DFT results

[HSE] cubic Ag4TeO4S (space group P2_13): calculated widest gap near the Fermi level = 1.822 eV, calculated gap between filled and empty levels = 1.822 eV
[optB88-vdW] (100) triclinic BaI4 surface (space group P-1), 5.7 Å film (remark: doubtful: it includes the strain energy of another functional's geometry): surface energy = 0.27 J/m²
[HSE] V2O5 (space group P-1), Y substituting for V (5-fold site), 1 in 8 (remark: doubtful): calculated widest gap near the Fermi level = 2.056 eV; vs lab value: undoped V2O5 (orthorhombic layered (Pmmn)): optical gap 2.3 eV (single crystal, 300 K, transmission EELS)
[GGA-PBEsol] TiNb3Mo4 (space group Pmmm): formation energy = -0.11 eV per atom
[GGA-PBEsol] wurtz-stannite Ag2CdSiS4, Sb_Cd, 1 in 4: net spin moment of the cell = 1 μB, largest spin moment on one atom = 0.245 μB
[PET-OMat-S (machine-learned potential)] orthorhombic Zr2Ru3NiSi3 (space group Amm2): bulk modulus = 191 GPa
[r²SCAN] 2H-indium arsenide: shear modulus (Hill average) = 28.39 GPa, Young's modulus (Hill average) = 73.15 GPa, elastic constant C11 = 99.24 GPa, elastic constant C12 = 42.06 GPa, elastic constant C13 = 29.97 GPa, elastic constant C33 = 115.3 GPa; vs lab value: InAs (F-43m): Young's modulus 74 GPa; InAs (zincblende, F-43m): shear modulus 31.4 GPa (isotropic polycrystal average)
[HSE] cubic FeRhPdZn (space group F-43m) (remark: doubtful: it includes the strain energy of another functional's geometry): formation energy = -0.55 eV per atom
[GGA-PBEsol] (100) tetragonal V4Ru4Ni5 surface (space group I4/m), 13.8 Å film: surface energy = 3.12 J/m²
[revTPSS] NbMoSiGe3 (space group Amm2): reflectance at 589 nm = 55.87 %, refractive index at 589 nm = 4.804, extinction coefficient at 589 nm = 3.139, refractive index at 193 nm = 1.890, extinction coefficient at 193 nm = 3.859
[HSE] 1T-palladium diselenide (space group P-3m1), Sn_Pd, 1 in 9: density of states within about 0.4 eV of the Fermi level = 0.270 states/eV per atom
[vdW-DF2] (10-10) hexagonal ZrRhGa surface (space group P-62m), 12.5 Å film: calculated band gap = 0.00 eV
[vdW-DF2] (0001) trigonal Ti6Bi2N surface (space group P-3m1), 4.8 Å film (remark: doubtful: it includes the strain energy of another functional's geometry): surface energy = 1.05 J/m²
[mBEEF] monoclinic WMo2S6 (space group Cm), sheet, 1 layer: electron affinity = 4.60 eV
[r²SCAN] orthorhombic Mg2Ag3In (space group Cmmm): lattice constant a = 4.748 Å, lattice constant b = 14.24 Å, lattice constant c = 6.578 Å
[HSE] rhombohedral Zn2In2O5 (space group R3m): lattice constant a = 3.429 Å, lattice constant c = 34.24 Å, density = 6.293 g/cm³, mean distance to the nearest neighbour = 2.015 Å, shortest distance between two atoms = 1.959 Å
[GGA-PBEsol] tetragonal Ta3Ru (space group P4/mmm): density of states within about 0.4 eV of the Fermi level = 0.560 states/eV per atom
[r²SCAN] tetragonal Cs2K2Mg4SbAs3 (space group I4mm): hole mass (harmonic mean over directions) = 0.627 m_e, shear modulus (Hill average) = 13.47 GPa, Young's modulus (Hill average) = 33.34 GPa, energy of mixing from CsKMg2Sb2 and CsKMg2As2 in the P4mm structure = 13.12 meV/atom, Poisson's ratio (Hill average) = 0.238, longitudinal speed of sound in a polycrystal = 3.333 km/s
[r²SCAN-L] cubic Nb3Rh (space group Pm-3n): density of states within about 0.4 eV of the Fermi level = 0.908 states/eV per atom
[HSE] Mg2C (space group Fm-3m): bulk modulus = 100 GPa; vs lab value: bulk modulus 87 GPa (cubic)
[HISS] (100) monoclinic Nb2Ti3C5 surface (space group C2/m), 4.4 Å film: work function = 4.21 eV
[HSE] (001) monoclinic Pd2Ni surface (space group C2/m), 11.6 Å film (remark: doubtful: it includes the strain energy of another functional's geometry): surface energy = 1.02 J/m²
[LDA] tetragonal UCoAs2 (space group P4/nmm): magnetic moment = 0.40 μB per atom; vs lab value: saturation moment per atom 0.45 μB
[HSE] B19 VPt (space group Pmma): calculated band gap = 0.00 eV